Within HSE06, BiCoO3 (Pnma, no. 62) is found to have a cell length a of 5.407 Å, a b of 7.527 Å, a cell length c of 5.292 Å, a crystal density of 9.743 g/cm³, an average nearest-neighbor distance ⟨dNN⟩ of 2.008 Å and a minimum distance between any two atoms of 1.927 Å.
The point defect Se_P in La8As3P3N (R-3m, no. 166) (1 in 6) was studied in r²SCAN, where its cell length a equals 8.528 Å, its cell length c equals 20.98 Å, its average distance from the dopant site to its 6 nearest neighbors equals 3.061 Å and its per-atom volume change ΔV/V0 equals 0.238 %.
Within r²SCAN, Al2Ge2O7 (C2/c, no. 15) is found to have a cell length a of 7.162 Å, a b of 7.741 Å, a cell length c of 9.724 Å, a crystal density of 4.092 g/cm³, an average nearest-neighbor distance ⟨dNN⟩ of 1.741 Å and a lattice angle β of the conventional cell of 110.4 °. In experiments on it, a = 7.132, b = 7.741, c = 9.702 Å (diffraction structure refinement, on the paper's own axes).
Within r²SCAN, Pd2Si (Fm-3m, no. 225) is found to have a cell length a of 5.691 Å.